Computed values

| Crystal | Symmetry | System | Functional | Remark | Result | experimental value |
|---|---|---|---|---|---|---|
| Sc5Pd2Au | I4/mcm | - | r²SCAN | - | field gradient Vzz (Au) 11.9 ×10²¹ V/m²; field gradient's asymmetry (Au) 0.00 | - |
| Sr2CaTe3 | P-3m1 | - | HSE06 + SOC | - | undoped Seebeck coefficient (a, 900 K) -322 μV/K; undoped Seebeck coefficient (c, 900 K) -332 μV/K | - |
| amorphous As18Se63Te19 | - | - | r2SCAN with HSE06's shift | - | calculated Tauc gap 1.314 eV | - |
| Cu2HgSiSe2S2 | C2 | - | r²SCAN | - | rms displacement along one axis at 0 K (Cu) 0.055 Å; rms displacement along one axis at 0 K (Hg) 0.044 Å; rms displacement along one axis at 0 K (Si) 0.048 Å; rms displacement along one axis at 0 K (Se) 0.042 Å; rms displacement along one axis at 0 K (S) 0.050 Å | - |
| ErPN2 | P2_1/m | - | r2SCAN shifted to the HSE06 gap | 4f levels left out | direct absorption at 589 nm 7.9 per μm | - |
| PtAu4 | I4/m | - | r²SCAN | - | field gradient Vzz (Pt) 0.26 ×10²¹ V/m²; field gradient's asymmetry (Pt) 0.00; field gradient Vzz (Au) 3.02 ×10²¹ V/m²; field gradient's asymmetry (Au) 0.92; quadrupole coupling size (Au) 40.0 MHz; highest NQR line (Au) 22.6 MHz | - |
| Rh4AuIn5 | P4/mmm | - | r²SCAN | - | field gradient Vzz (Au) 6.78 ×10²¹ V/m²; field gradient's asymmetry (Au) 0.00; quadrupole coupling size (Au) 89.7 MHz; highest NQR line (Au) 44.9 MHz | - |
| MgVF4 | Cmmm | - | r2SCAN + SOC | - | orbital moments (spins along [1 −0.35 0], V) -0.026 μB; orbital moments (spins along [0.34 1 0], V) -0.025 μB | - |
| Ca3Pb | Pm-3m | - | HSE06 + SOC | - | undoped conductivity over relaxation time (300 K) 14 ×10¹⁸ per Ω m s; undoped conductivity over relaxation time (600 K) 16 ×10¹⁸ per Ω m s; undoped conductivity over relaxation time (900 K) 21 ×10¹⁸ per Ω m s | - |
| NiRh4ZnAl2 | P4/mmm | - | r2SCAN + SOC | - | orbital moments (spins along c, Rh) 0.017 μB; orbital moments (spins along a, Rh) 0.015 μB | - |
| FeRu2Al3 | P4/mmm | - | r2SCAN + SOC | - | orbital moments (spins along a, Fe) 0.054 μB; orbital moments (spins along a, Ru) 0.010 μB | - |
| Y8PdS3 | P6_3mc | - | r2SCAN+rVV10 | - | field gradient Vzz (S) -1.38 ×10²¹ V/m²; field gradient's asymmetry (S) 0.95; quadrupole coupling size (S) 2.31 MHz; highest NQR line (S) 1.32 MHz | - |
| Ti3VMn2 | P4/mmm | - | r²SCAN | - | energy above hull 62 meV/atom; states at Fermi level 1.05 per eV per atom; unenhanced Sommerfeld coefficient 14.82 mJ/(mol K²); density 5.59 g/cm³ | - |
| La2Pt3AuSi4 | P-4m2 | 197Au Mössbauer spectrum | r²SCAN | - | quadrupole splitting (Au) -0.99 mm/s; field gradient Vzz (Au) -9.31 ×10²¹ V/m²; field gradient's asymmetry (Au) 0.00 | - |
| yavapaiite-type BaGe(PO4)2 | - | Al on the Ge site (AlGe), at the allowed chemical potentials that minimize its formation energy | r2SCAN with HSE06 band edges | further charges may be stable | formation energy with Fermi level in mid gap -0.70 eV | - |
| La2MnCuAs2O2 | P-4m2 | - | r2SCAN + SOC | - | magnetic anisotropy constant -0.12 MJ/m³; magnetic anisotropy energy -0.11 meV per magnetic atom | - |
| YZnAsO | P4/nmm | N on the O site (NO), at the allowed chemical potentials that minimize its formation energy | r2SCAN with HSE06 band edges | - | formation energy with Fermi level at valence band top (charge 0) 1.30 eV | - |
| rutile titanium dioxide | P4_2/mnm | H on the O site (HO) | DD-RSH-CAM | further charges may be stable; this method failed its lab check on such levels | transition level below conduction band (+1/0) 0.75 eV | TiO2 (phase not stated): defect level below the conduction band = 20 meV (for H, shallow donor) |
| NiRuTeO6 | P-31c | - | r²SCAN | - | Curie Weiss temperature 68 K | - |
| Y3AlO6 | Cmc2_1 | O self-interstitial (O(i)), at the allowed chemical potentials that minimize its formation energy | r2SCAN with HSE06 band edges | - | formation energy with Fermi level at valence band top (charge +2) 1.08 eV | - |
| CuInSeS | R3m | - | r²SCAN | - | rms displacement along one axis at 0 K (Cu) 0.055 Å; rms displacement along one axis at 0 K (In) 0.043 Å; rms displacement along one axis at 0 K (Se) 0.044 Å; rms displacement along one axis at 0 K (S) 0.053 Å | - |
| KGaH2 | Cmcm | - | r2SCAN shifted to the HSE06 gap | - | direct absorption at 589 nm 9.3 per μm | - |
| OsSb2 | Pnnm | - | vdW-DF3-opt2 | - | formation energy 0.03 eV/atom | formation enthalpy = -22.2 kJ/mol, or -0.0767 eV/atom (powder, high-temperature direct synthesis calorimetry) |
| KRhHCl6 | P1 | - | r2SCAN+rVV10 shifted to the HSE06 gap | - | refractive index at 589 nm 1.37 | - |
| Fe4NiRh | C2/m | - | r2SCAN + SOC | - | orbital moments (spins along [0.35 0 1], Ni) 0.059 μB; orbital moments (spins along [0.35 0 1], Rh) 0.058 μB; orbital moments (spins along [1 0 −0.57], Ni) 0.060 μB; orbital moments (spins along [1 0 −0.57], Rh) 0.055 μB | - |
| arsenic triselenide (As2Se3) | P-1 | - | r2SCAN + SOC | - | undoped Seebeck coefficient (best conducting, 600 K) -406 μV/K; undoped Seebeck coefficient (third, 900 K) -80 μV/K | - |
| Cr2VS4 | Cm | - | r²SCAN | - | rms displacement along one axis at 298 K (Cr) 0.073 Å; rms displacement along one axis at 298 K (V) 0.076 Å; rms displacement along one axis at 298 K (S) 0.074 Å | - |
| NbP(001) on SrNb4O6(001) | - | - | r2SCAN+rVV10 | the work of separation and contact potential missed their lab checks | work of separation 0.97 J/m²; shortest distance across 2.72 Å; contact potential 1.61 eV | - |
| CoNiPd4 | C2/m | - | r2SCAN + SOC | - | magnetic anisotropy constant 0.95 MJ/m³; magnetic anisotropy energy 0.25 meV per magnetic atom | - |
| ScAg4/H-terminated diamond(100) interface | - | - | r²SCAN | - | interface energy 1.34 J/m² | - |
| kyawthuite (BiSbO4) | C2/c | holes | HSE06 + SOC | - | Seebeck coefficient at 300 K (doping 1e+18 per cm³) 772 μV/K; Seebeck coefficient at 300 K (doping 1e+19 per cm³) 573 μV/K; Seebeck coefficient at 300 K (doping 1e+20 per cm³) 375 μV/K; Seebeck coefficient at 300 K (doping 1e+21 per cm³) 179 μV/K | - |
| Sm3AuO6 | P-1 | - | r²SCAN | - | field gradient Vzz (Au) 14.1 ×10²¹ V/m²; field gradient's asymmetry (Au) 0.47; quadrupole coupling size (Au) 187 MHz; highest NQR line (Au) 96.8 MHz | - |